With DFT (PBEsol), we obtain for A15 Zr3Au (Pm-3n) a volume of 20.2 Å^3/atom. Experimentally, it has a volume of 20.64 Å³/atom (diffraction).

Calculations on Cs2SnI6 (Fm-3m) with DFT (PBEsol) yield a volume of 42.8 Å^3/atom. As measured, it has a volume of 43.67 Å³/atom (293 K, diffraction).

Calculations on KRbMn2O3 (R-3m) with CHGNet 0.3.0 (machine-learned potential) (remark: not the ground state) yield a volume of 26.9 Å^3/atom.

Calculations on Zn2SeTe (R3m) (-1% uniaxial strain along [0001]) with CHGNet 0.3.0 (machine-learned potential) yield a volume of 26.6 Å^3/atom.

With DFT (PBE), we obtain for TiPt2NiSi4 (Pm) a volume of 14.8 Å^3/atom.

Calculations on Sr2PbO4 (Pbam) (-1.5% uniaxial strain along [100]) with PET-OMat-S (machine-learned potential) yield a volume of 16.1 Å^3/atom. Measurements on unstrained Sr2PbO4 (Pbam) find a volume of 15.47 Å³/atom (diffraction).

Calculations on CoPt2NiSi4 (Pm) (+1% (001) biaxial strain) with DFT (PBE) yield a volume of 13.8 Å^3/atom.

With rev-vdW-DF2, we obtain for ordered W0.25Mo0.75Se0.5Te1.5 (P3m1) a volume of 24.1 Å^3/atom.

With PET-OMat-S (machine-learned potential), we obtain for Ni3Sn2Bi2 (C2/m) a volume of 19.7 Å^3/atom.

With DFT (PBEsol), we obtain for HfVMo2N4 (Pmm2) a volume of 9.8 Å^3/atom.

Calculations on Ti2Nb2VN5 (I4mm) with DFT (PBEsol) yield a volume of 9.7 Å^3/atom.

With MACE-MPA-0 (machine-learned potential), we obtain for BaPbTi2O6 (P4mm) a volume of 13.4 Å^3/atom.